Simulation summary

According to HSE06@PBE, the (100) surface of ZrO2 (Pca21) (10.6 Å film) has a calculated band gap of 5.7 eV. In experiments on ZrO2 (phase not stated), the band gap is 5.8 eV (gate oxide).
According to SevenNet-l3i5+D3(BJ) (machine-learned potential), TiO2 (P6222) has a volume of 20 Å³ per atom. When TiO2 (P42/mnm) is measured, the volume is 10.41 Å³/atom (diffraction).